[MACE-MPA-0 (machine-learned potential)] AuTlTe2 (#119), biaxially strained by -0.75% in the (001) plane: lowest optical phonon at the zone centre (negative if imaginary) = 25.99 cm⁻¹
[r²SCAN+rVV10] CdCl2-type nickel dichloride: volume = 19.5 Å³ per atom [experimental value: volume 20.31 Å³/atom (diffraction)]